Simulation summary

SnHfSiO6 (#3)
functional: rSCAN
calculated band gap: 4.0 eV

Al5P2As3 (#119), (100) surface, 4.0-Å-thick slab
functional: HSE06
calculated band gap: 2.7 eV

CuPt-ordered InAlP2 (R3m), (11-20) surface, 6.0 Å film
functional: PBEsol
calculated band gap: 0.6 eV
expt.: Al0.5In0.5P (alloy, F-43m): smallest direct gap = 2.61 eV (film, 6e+17 carriers per cm³, p-type cladding layer in laser structure, photoreflectance)

Rb2HfF6 (#164)
functional: HSE06
calculated band gap: 9.2 eV

MgZnSnGeO6 (#146)
functional: HSE06@PBE
calculated band gap: 4.2 eV

AlN (#216)
functional: GW (G₀W₀@PBE)
calculated band gap: 4.8 eV
expt.: band gap = 5.34 eV (zincblende)

Sc3Ga2N5 (#12)
functional: PW91
calculated band gap: 0.8 eV

ZrSnS4 (#10), free-standing 2D crystal, 2 layers thick
functional: LDA
remark: doubtful: the gap is so narrow that the bands may be crossed or inverted
calculated band gap: 0.1 eV

Ga2AlN3 (#71), (010) surface, 4.2-Å-thick slab
functional: PBE0@PBE
calculated band gap: 3.2 eV
expt.: Ga2AlN3 (alloy, P63mc): band gap = 4.09 eV (film, photoluminescence peak)

InP, (110) film, about 8 Å thick, with As for the outermost P
functional: PBEsol
calculated band gap: 1.1 eV

W4GaS8 (F-43m), (001) surface, 14.7 Å film
functional: revPBE
calculated band gap: 0.0 eV

YTaO4 (P21), (100) surface, 5.1 Å film
functional: HSE06@PBE
calculated band gap: 4.7 eV
expt.: YTaO4 (phase not stated): optical gap = 5.1 eV (undoped, absorption and luminescence spectra)

Ga3P2As (Imm2), (100) surface, 5.8 Å film
functional: HSE06@PBE
calculated band gap: 0.9 eV

Cd4SeTe3 (#8)
functional: PBEsol
calculated band gap: 0.3 eV

B1 NaH, (110) surface, 8.5-Å-thick slab
functional: PBEsol
calculated band gap: 2.6 eV

Ni2TlSe2 (#139), (101) surface, 11.0-Å-thick slab
functional: r2SCAN+rVV10
calculated band gap: 0.0 eV
expt.: bulk Ni2TlSe2 (I4/mmm): band gap = 0 eV (metallic, no gap)

PbSnSSe (#160), (11-20) surface, 6.4-Å-thick slab
functional: HSE06
calculated band gap: 0.8 eV

HfZrAl6 (I4mm), (100) surface, 8.0 Å film
functional: PBE
calculated band gap: 0.0 eV

Al2AsBi (#160), (11-20) surface, 8.4-Å-thick slab
functional: HSE06
calculated band gap: 1.2 eV

SrCaF4 (#166), (11-20) surface, 4.0-Å-thick slab
functional: PBEsol
calculated band gap: 6.0 eV

RuNiSi4 (P4/mmm), (101) surface, 6.4 Å film
functional: r2SCAN
calculated band gap: 0.0 eV

Li2NbBiO6 (#148), (11-20) surface, 10.4-Å-thick slab
functional: HSE06@PBE
calculated band gap: 2.4 eV

MgCdTe2 (#160), (11-20) surface, 4.6-Å-thick slab
functional: LDA
calculated band gap: 2.4 eV

MgZnO2 (#160), (11-20) surface, 6.5-Å-thick slab
functional: HSE03
calculated band gap: 3.3 eV
expt.: Mg0.5Zn0.5O (alloy): band gap = 4.5 eV (film, metastable solid solution)

ZrSn2Se6, sheet
functional: PBE
calculated band gap: 0.3 eV

BeCd2ZnSe4 (#6)
functional: HSE06@PBE
calculated band gap: 1.8 eV

NiCu (#187), (11-20) surface, 4.9-Å-thick slab
functional: PBE
calculated band gap: 0.0 eV

WMoGeSi3 (#38)
functional: PW91
calculated band gap: 0.0 eV

Si3C5 (#156)
functional: HSEsol
calculated band gap: 2.1 eV

SrZn2N2 (#164), (11-20) surface, 7.1-Å-thick slab
functional: HSE06@PBE
calculated band gap: 1.4 eV
expt.: bulk SrZn2N2 (P-3m1): band gap = 1.6 eV (powder)

RuPdSi4 (#166), (11-20) surface, 8.1-Å-thick slab
functional: r2SCAN
calculated band gap: 0.0 eV

As4P3I3, free-standing 2D crystal
functional: HSE06@PBE
calculated band gap: 0.6 eV